DFT results

orthorhombic Ga₆AsSb₅ in No. 25 was studied in PET-OMat-S (machine-learned potential), where its Hill shear modulus equals 29.44 GPa, its Young's modulus E in the Hill approximation equals 72.69 GPa, its ν (Hill average) equals 0.235, its Vickers hardness H_V from an empirical formula equals 4.445 GPa, its polycrystalline longitudinal sound velocity equals 4.013 km s⁻¹ and its transverse elastic wave velocity in the polycrystal equals 2.363 km s⁻¹.

Within PET-MAD-S 1.6 (machine-learned potential), tetragonal La-Pt-Au-Al compound LaPtAuAl₂ in No. 129 is found to have a Hill shear modulus of 28.92 GPa, a Young's modulus E in the Hill approximation of 78.96 GPa, an elastic tensor component C11 of 144.7 GPa, an elastic tensor component C12 of 56.77 GPa, an elastic tensor component C13 of 83.50 GPa and an elastic tensor component C33 of 145.9 GPa.

tetragonal Hf-Ti-Ir-Zn compound HfTiIr₄Zn₂ in No. 119 was studied in PET-OMat-S (machine-learned potential), where its Hill shear modulus equals 66.53 GPa, its Young's modulus E in the Hill approximation equals 180.4 GPa, its highest zone-center phonon frequency of the computed cell equals 294.2 cm^-1, its total energy minus that of the P4/mmm configuration in which 100% of pairs are unlike equals 52.44 meV atom⁻¹, its ν (Hill average) equals 0.356 and its polycrystalline longitudinal sound velocity equals 4.388 km s⁻¹.

rhombohedral strontium platinum nickel oxide (Sr₂PtNiO₆) in No. 148 was studied in SevenNet-l3i5 (machine-learned potential), where its Hill shear modulus equals 31.81 GPa, its Young's modulus E in the Hill approximation equals 88.31 GPa, its elastic tensor component C11 equals 183.6 GPa, its elastic tensor component C12 equals 132.7 GPa, its elastic tensor component C13 equals 95.76 GPa and its elastic tensor component C33 equals 175.4 GPa.

trigonal barium zirconium vanadium oxide (BaZrV₂O₈) in No. 164 was studied in PET-OMat-S (machine-learned potential), where its Hill shear modulus equals 27.08 GPa, its Young's modulus E in the Hill approximation equals 71.03 GPa, its elastic tensor component C11 equals 119.0 GPa, its elastic tensor component C12 equals 60.48 GPa, its elastic tensor component C13 equals 34.75 GPa and its elastic tensor component C33 equals 84.65 GPa.

Within PET-OMat-S (machine-learned potential), orthorhombic Co-Pd-Cu compound Co₆PdCu in No. 25 is found to have a Hill shear modulus of 75.97 GPa, a Young's modulus E in the Hill approximation of 199.3 GPa, a ν (Hill average) of 0.312, a polycrystalline longitudinal sound velocity of 5.447 km s⁻¹, a transverse elastic wave velocity in the polycrystal of 2.848 km s⁻¹ and a θ_D from the mean sound velocity of 419.0 K.

Within SevenNet-0 (machine-learned potential), tetragonal Y₆Sc₂CN in No. 123 is found to have a Hill shear modulus of 24.11 GPa, a Young's modulus E in the Hill approximation of 64.38 GPa, an elastic tensor component C11 of 112.9 GPa, an elastic tensor component C12 of 40.09 GPa, an elastic tensor component C13 of 37.58 GPa and an elastic tensor component C33 of 130.1 GPa.

orthorhombic Ni-Au compound Ni₅Au₃ in No. 65 was studied in SevenNet-0 (machine-learned potential), where its Hill shear modulus equals 35.62 GPa, its Young's modulus E in the Hill approximation equals 100.1 GPa, its ν (Hill average) equals 0.405, its polycrystalline longitudinal sound velocity equals 4.054 km s⁻¹, its transverse elastic wave velocity in the polycrystal equals 1.624 km s⁻¹ and its θ_D from the mean sound velocity equals 229.5 K.

trigonal La-Au-Al compound La₂Au₆Al in No. 164 was studied in MACE-MPA-0 (machine-learned potential), where its Hill shear modulus equals 14.80 GPa, its Young's modulus E in the Hill approximation equals 41.86 GPa, its elastic tensor component C11 equals 99.93 GPa, its elastic tensor component C12 equals 63.14 GPa, its elastic tensor component C13 equals 74.15 GPa and its elastic tensor component C33 equals 112.3 GPa.

Within MACE-MPA-0 (machine-learned potential), MgBeZn2Se4 in I-42m is found to have a Hill shear modulus of 27.08 GPa, a Young's modulus E in the Hill approximation of 70.35 GPa, an elastic tensor component C11 of 85.49 GPa, an elastic tensor component C12 of 46.69 GPa, an elastic tensor component C13 of 46.85 GPa and an elastic tensor component C33 of 74.17 GPa.

Within MACE-MPA-0 (machine-learned potential), orthorhombic Co-Zn compound Co₃Zn in No. 44 is found to have a Hill shear modulus of 61.29 GPa, a Young's modulus E in the Hill approximation of 164.4 GPa, a ν (Hill average) of 0.341, a polycrystalline longitudinal sound velocity of 5.419 km s⁻¹, a transverse elastic wave velocity in the polycrystal of 2.660 km s⁻¹ and a θ_D from the mean sound velocity of 392.8 K.

cubic calcium yttrium oxide (CaY₂O₄) in No. 227 was studied in r2SCAN, where its Hill shear modulus equals 49.20 GPa, its Young's modulus E in the Hill approximation equals 129.9 GPa, its elastic tensor component C11 equals 166.6 GPa, its elastic tensor component C12 equals 97.89 GPa and its elastic tensor component C44 equals 62.58 GPa.

monoclinic calcium cadmium copper oxide (CaCdCu₄O₆) in No. 11 was studied in r2SCAN (remark: doubtful: the k-mesh, or the interpolation on it, may be too coarse), where its Hill shear modulus equals 34.28 GPa and its Young's modulus E in the Hill approximation equals 90.25 GPa.

C2H5F6N2As in P21/c was studied in rVV10, where its Hill shear modulus equals 8.59 GPa, its Young's modulus E in the Hill approximation equals 22.38 GPa and its ν (Hill average) equals 0.303.

rock-salt AgCl in Fm-3m was studied in SevenNet-0 (machine-learned potential), where its Hill shear modulus equals 2.28 GPa, its Young's modulus E in the Hill approximation equals 6.72 GPa, its elastic tensor component C11 equals 41.79 GPa, its elastic tensor component C12 equals 38.47 GPa, its elastic tensor component C44 equals 2.83 GPa and its ν (Hill average) equals 0.472. Experiment gives AgCl (Fm-3m) a shear modulus of 7.1 GPa, a Young's modulus of 20 GPa, a C11 of 60.1 GPa (NaCl type, single crystal, 298 K), a C12 of 36.2 GPa (NaCl type, single crystal, 298 K), a C44 of 6.22 GPa (cubic, single crystal, 298 K) and a Poisson's ratio of 0.414 (isotropic average of measured elastic constants).

tetragonal Ca-Sc-In compound CaSc₂In₄ in No. 139 was studied in PET-OMat-S (machine-learned potential), where its Hill shear modulus equals 29.90 GPa, its Young's modulus E in the Hill approximation equals 75.18 GPa, its elastic tensor component C11 equals 86.65 GPa, its elastic tensor component C12 equals 42.00 GPa, its elastic tensor component C13 equals 32.23 GPa and its elastic tensor component C33 equals 80.29 GPa.